Formula; Case; lab value; Functional; Result
(110) zinc-blende HfC surface; 8.8 Å thick; HfC (phase not stated): mean surface energy = 2.13 J/m² (1723 K, multiphase equilibrium); PET-OMat-S (machine-learned potential); surface energy γ 1.87 J/m^2
rock-salt RbH; -; volume = 27.50 Å³/atom (diffraction); PBEsol+D3(BJ); atomic volume 24.6 Å³/atom